Simulation summary

Compound; Space group; System; Theory; Mean atomic volume [Å³/atom]; expt.
AsBaBrPb; #25; -; TPSS; 48; -
LiNbO6RbTa; #160; -; DFT-PBEsol; 13; -
AsBiTe; #156; -; vdW-DF-cx; 30; -
Na3Nb2O9Ta; #164; +2% biaxial strain in the (0001) plane; DFT-PBE; 13; -
Ta2W3; Fmmm; -2% uniaxial strain along [100]; DFT-PBEsol; 16; -
C2GePb3; #44; -; PBE+D3; 23; -
C4Ta3W; #10; -; DFT-PBE; 11; -
wilkmanite (Ni3Se4); -; +1.5% biaxial strain in the (010) plane; DFT-PBE; 17; unstrained Ni3Se4 (C2/m): volume = 16.79 Å³/atom (diffraction)
t-HfO2; -; -; RPBE; 12; HfO2 (P21/c): volume = 11.53 Å³/atom (diffraction)
NTi; -; +1.5% uniaxial strain along [001]; DFT (LDA); 9; unstrained NTi (Fm-3m): volume = 9.51 Å³/atom (diffraction)
O7ScSi2Y; #5; +1.6% biaxial strain in the (100) plane; PET-OMAD-S (machine-learned potential); 12; -
CaMnO4Sn; #74; -; rigid-ion Morse (force field); 14; -